crystal  space group  system  functional  remark  result  experiment
Si5C4Sn  R3m  -  rev-vdW-DF2  -  electronic density of states near the Fermi level (within about 0.2 eV) 0.198 states/eV per atom  -
P2 Rh2 Sr1  No. 139  -  DFT (PBE)  -  density ρ 6.326 g/cc; ⟨dNN⟩ 2.544 Å; a-axis length 3.960 Å; c-axis length 11.90 Å; average distance from the Sr site to its 20 nearest neighbors 3.528 Å  a = 3.937, c = 11.715 Å (single crystal, 297.9 K, single-crystal X-ray diffraction)
CoTi  Pm-3m  -  r2SCAN meta-GGA  doubtful  magnetic moment 0.4 μB/atom  -
Ta2O5  Cmmm  -0.5% biaxial strain in the (001) plane  DFT (PBEsol)  -  cell volume per atom 14 Å3/atom  unstrained Ta2O5 (Pmmm): volume = 12.73 Å³/atom (diffraction)
O6 Sr2 Ti1 Zr1  No. 123  -  rigid-ion Morse (force field)  -  cell volume per atom 13 Å3/atom  -
Mg2 S1 Se1  No. 156  -  DFT (PBE)  -  lowest optical-branch frequency at the BZ center (negative for an imaginary mode) 73.84 cm^-1; ε∞ (isotropic average) 4.338  -
BaCaZr2O6  Fm-3m  -  PBEsol+U  -  isotropic Poisson ratio (VRH) 0.261; longitudinal sound speed in the polycrystalline material 7.371 km/s; transverse elastic wave velocity in the polycrystal 4.190 km/s; Debye characteristic temperature from elastic data 572.6 K  -
Pt1 Sn4  No. 68  -  DFT (PBEsol)  -  cell volume per atom 23 Å3/atom  volume = 23.39 Å³/atom (diffraction)
Al1 Cu1 Hf2  No. 156  lattice fixed to that of Ti2CuAl  DFT (PBE)  -  ⟨dNN⟩ 2.622 Å; average distance from the Hf site to its 12 nearest neighbors 2.882 Å  -
Nd2CuO4-type La2PdO4  -  external pressure of 2 GPa  DFT (PBE)  doubtful  electronic density of states near the Fermi level (within about 0.2 eV) 0.346 states/eV per atom  -
CaZn3O4  Amm2  +2% biaxial strain in the (010) plane  HSE06@PBE  -  computed lowest direct bandgap 2.710 eV  -
N2 Ta1 W1  No. 38  -  DFT (PBEsol)  -  density ρ 15.73 g/cc; ⟨dNN⟩ 2.193 Å; a-axis length 5.741 Å; b 2.889 Å; c-axis length 15.00 Å; average distance from the W site to its 6 nearest neighbors 2.195 Å  -
Ga1 N4 Sc2 Y1  No. 123  -  r2SCAN meta-GGA  -  harmonic average of the effective mass of holes over crystal directions 0.369 m₀  -
Ba1 Nb1 S3  No. 194  -  DFT-LDA  -  cell volume per atom 22 Å3/atom  -
C3 Ge2  No. 160  (0001)-plane biaxial strain: -1%  rVV10  -  electronic density of states near the Fermi level (within about 0.2 eV) 0.155 states/eV per atom; strain energy 2.306 meV atom⁻¹; ⟨σ∥⟩ (tension positive) -3.569 GPa  -
cesium nickel chloride  No. 166  -  DFT (PBEsol)  -  formation energy -1.2 eV/atom  -
As2 C1 Ge1 S5  No. 156  -  rev-vdW-DF2  -  density ρ 3.992 g/cc; ⟨dNN⟩ 2.395 Å; a-axis length 3.422 Å; c-axis length 16.20 Å; mean distance between the S site and its first-shell neighbors 2.594 Å  -
Ge1 Ni2 Si1  No. 4  (001)-plane biaxial strain: +0.5%  r2SCAN meta-GGA  -  cell volume per atom 12 Å3/atom  -
silicon disulfide  No. 72  external pressure of 8 GPa  PBE+D3(BJ)  -  computed energy gap 2.1 eV  -
potassium tetrabromoplatinate(II)  No. 123  (001)-plane biaxial strain: +2.4%  DFT (PBE)  -  average electron effective mass 0.82 m₀  -
Al1 Cr2 Nb1 Se6  No. 146  -  DFT-LDA  -  magnetic moment 0.4 μB/atom  -
Ge3 N8 Si3  No. 6  -  GLLB-SC  -  computed energy gap 4.9 eV  -
Fe2 Mn1 Ni3  No. 47  (100)-plane biaxial strain: -2.4%  MEAM (force field)  -  strain energy 13.82 meV atom⁻¹; ⟨σ∥⟩ (tension positive) -8.110 GPa  -
WTiCV  R3m  -  PET-MAD-S 1.6 (machine-learned potential)  -  formation energy -0.3 eV/atom  -